DFT results

Task: estimate the GGA-PBEsol result for MnCuO2 (space group #2).
Answer: bulk modulus 123 GPa
When MnCuO2 (monoclinic distorted delafossite, C2/m) is measured, the bulk modulus is 116 GPa (powder, synchrotron XRD in diamond anvil cell).

Task: estimate the PET-OMat-S (machine-learned potential) result for Al4GaRhSc (space group #123).
Answer: bulk modulus 97 GPa

Task: estimate the PET-OMat-S (machine-learned potential) result for BiSnAu (space group #8) (remark: doubtful).
Answer: bulk modulus 71 GPa

Q: What does GGA-PBEsol give for VMoCr2C2 (space group Pm)?
A: The bulk modulus is 289 GPa.

Q: What does GGA-PBEsol give for HgAg2Sc3 (space group #123)?
A: The bulk modulus is 91 GPa.

Q: What does PET-OMAD-S (machine-learned potential) give for B7N2P3As2 (space group #160)?
A: The bulk modulus is 176 GPa.

Task: estimate the r²SCAN result for InHOSe (space group #11).
Answer: bulk modulus 41 GPa

Q: What does r²SCAN give for NbKS2 (space group #187)?
A: The bulk modulus is 77 GPa.

Q: What does r²SCAN give for Bi2ScO4Cl (space group #123)?
A: The bulk modulus is 84 GPa.

Task: estimate the GGA-PBEsol result for InAu2Sc3 (space group #123).
Answer: bulk modulus 98 GPa

Task: estimate the MACE-MPA-0 (machine-learned potential) result for AuSrS2 (space group #12).
Answer: bulk modulus 45 GPa

Q: What does SevenNet-0 (machine-learned potential) give for MnFe5Pt6 (space group Cmmm) (on the lattice of MnFe5Ni6)?
A: The bulk modulus is 735 GPa.

Q: What does PET-OMat-S (machine-learned potential) give for HfB12 (space group #225)?
A: The bulk modulus is 241 GPa.

Q: What does GGA-PBEsol give for Pd3Sb2 (space group Ibam)?
A: The bulk modulus is 127 GPa.

Q: What does PET-MAD-S 1.6 (machine-learned potential) give for AgRaSF (space group #129)?
A: The bulk modulus is 50 GPa.

Q: What does EAM (force field) give for AuPd2Fe (space group #166)?
A: The bulk modulus is 173 GPa.

Task: estimate the PET-OMat-S (machine-learned potential) result for Ni2Pd4VTa (space group #21).
Answer: bulk modulus 191 GPa

Task: estimate the PET-OMAD-S (machine-learned potential) result for Sn7Ge5 (space group #8).
Answer: bulk modulus 59 GPa

Task: estimate the PET-OMat-S (machine-learned potential) result for Co2TiSi2 (space group I4/mmm).
Answer: bulk modulus 174 GPa

Task: estimate the GGA-PBEsol result for USbTe (space group #129).
Answer: bulk modulus 74 GPa

Q: What does PET-OMat-S (machine-learned potential) give for Co8Ge (space group #139)?
A: The bulk modulus is 165 GPa.

Q: What does EAM (force field) give for Al3Pt5 (space group #65) (remark: doubtful: it relaxed to a cell whose proportions differ from the given one's by over 8%)?
A: The bulk modulus is 216 GPa.

Task: estimate the PET-MAD-S 1.6 (machine-learned potential) result for LiNaFr2S2 (space group #115).
Answer: bulk modulus 11 GPa

Q: What does WC give for GeS2-II?
A: The bulk modulus is 22 GPa.
In experiments on GeS2 (amorphous), the bulk modulus is 13.5 GPa.